DFT results

formula & space group & case & theory & remark & result & experimental value \\
\hline
Ga$_2$In$_2$Se$_3$Te & Cm, No. 8 & +2% biaxial strain in the (100) plane, other dimensions held & HSE06+D3(BJ) & - & min. optical phonon freq. at Γ (imag. as negative) 45.08 1/cm & - \\
MoVTaS$_6$ & P3m1, No. 156 & - & rVV10 & without LO-TO splitting & highest phonon wavenumber at q = 0 (without LO–TO splitting) 427 1/cm & - \\
AuRuHfMg & F$\bar{4}$3m, No. 216 & - & PET-MAD-S 1.6 (machine-learned potential) & - & min. optical phonon freq. at Γ (imag. as negative) 115.0 1/cm & - \\
Bi$_2$AsS$_2$ & C2/m, No. 12 & - & PBEsol0 & - & cell volume per atom 24.9 Å3/atom & - \\
oxygen & P3$_2$21, No. 154 & - & RS-DDH & - & theoretical minimum vertical band gap 8.898 eV & - \\
thallium thiogallate & I4/mcm, No. 140 & - & DFT-PBEsol & - & mean density of states in a window of roughly ±0.2 eV centred on E$_F$ 0.128 states/eV per atom; G$_{Hill}$ 14.06 GPa; Hill Young's modulus E$_H$ 36.61 GPa; elastic modulus C$_{11}$ 62.02 GPa; elastic modulus C$_{12}$ 23.56 GPa; elastic modulus C$_{13}$ 3.41 GPa & - \\
SnSr$_2$I$_6$ & C2/m, No. 12 & +3% biaxial strain in the (001) plane, other dimensions held & PET-OMat-S+D3(BJ) (machine-learned potential) & - & ΔE vs. the undeformed cell 6.672 meV atom⁻¹; average in-plane normal stress (+ tensile, − compressive) 0.744 GPa & - \\
Sn$_6$O & P$\bar{3}$1m, No. 162 & - & optB86b-vdW+U & - & mean density of states in a window of roughly ±0.2 eV centred on E$_F$ 0.588 states/eV per atom & - \\
Cu$_3$Sc & P6$_3$/mmc, No. 194 & - & AM05 & - & mean density of states in a window of roughly ±0.2 eV centred on E$_F$ 0.559 states/eV per atom & - \\
SnSi$_2$Ge$_3$ & P3m1, No. 156 & -1.5% biaxial strain in the (0001) plane & hybrid DFT (HSE06) & doubtful & theoretical minimum vertical band gap 0.380 eV & - \\
Ge$_3$Se$_4$O$_2$ & P1, No. 1 & +2.4% biaxial strain in the (010) plane & GW (G₀W₀@r2SCAN) & - & theoretical minimum vertical band gap 2.734 eV & - \\
ZnMo$_6$Si & Pm$\bar{3}$, No. 200 & - & PET-MAD-S 1.6 (machine-learned potential) & - & cell volume per atom 14.8 Å3/atom & - \\
CuCaF$_6$ & R$\bar{3}$, No. 148 & -1.6% biaxial strain in the (0001) plane & DFT (r2SCAN) & - & magnetization M 0.12 μ_B/atom & - \\
rock-salt MgSe & Fm-3m & -4.5% uniaxial strain along [111], other dimensions held & DFT (r2SCAN) & without LO-TO splitting & highest phonon wavenumber at q = 0 (without LO–TO splitting) 209 1/cm & - \\
Hg$_2$AgBSe$_2$S$_2$ & Pmn2$_1$, No. 31 & - & B3PW91 & doubtful: it includes the strain energy of another functional's geometry & mixing energy relative to AgHg$_2$BS$_4$ and AgHg$_2$BSe$_4$ in the Pmn21 structure -7.587 meV atom⁻¹ & - \\
Y2PtNi & P4/mmm & - & MACE-MPA-0 (machine-learned potential) & - & min. optical phonon freq. at Γ (imag. as negative) 75.18 1/cm & - \\
SnCuY & P4/nmm, No. 129 & - & DFT (r2SCAN) & - & mean density of states in a window of roughly ±0.2 eV centred on E$_F$ 0.288 states/eV per atom; free-carrier plasma energy averaged over all directions 3.086 eV; basal-plane Drude plasma energy ħω_p 3.358 eV; Drude plasma energy ħω_p along the c axis 2.452 eV; direction-averaged resistivity scaling figure of merit (ρ$_{0λ}$) 28.97 10⁻¹⁶ Ω m²; product of resistivity and electron mean free path in the ab plane 25.54 10⁻¹⁶ Ω m² & - \\
NbAl2 & P6/mmm & - & hybrid DFT (HSE06) & - & cell volume per atom 16.1 Å3/atom & - \\
Zr$_8$Rh$_3$Ni & P422, No. 89 & - & DFT-PBEsol & - & polycrystalline longitudinal sound velocity 4.506 km/s; speed of sound (shear waves, polycrystal) 1.562 km/s; Θ$_D$ (elastic) 198.8 K & - \\
Cd3Be2S4Se & R3m & - & DFT (r2SCAN) & - & theoretical energy gap 1.26 eV & - \\
zircon-type lanthanum orthovanadate & - & - & vdW-DF-cx & - & theoretical energy gap 3.01 eV & LaVO4 (monoclinic monazite, P21/c): band gap 3.5 eV (powder) \\
Ni$_3$Ge & P6$_3$/mmc, No. 194 & - & DFT-PBEsol & - & min. optical phonon freq. at Γ (imag. as negative) 51.09 1/cm & - \\
InAl3AsP3 & R3m & - & DFT (r2SCAN) & - & min. optical phonon freq. at Γ (imag. as negative) 58.58 1/cm; κ$_l$,avg (300 K) 33.64 W/m·K; κ$_L$ perpendicular to c at 300 K 41.99 W/m·K; average κ$_L$ at 300 K (isotopically pure) 33.70 W/m·K & - \\
1T-platinum disulphide & P$\bar{3}$m1, No. 164 & +1.12% shear strain between [1-100] and [0001] & rVV10 & - & min. optical phonon freq. at Γ (imag. as negative) 274.4 1/cm & - \\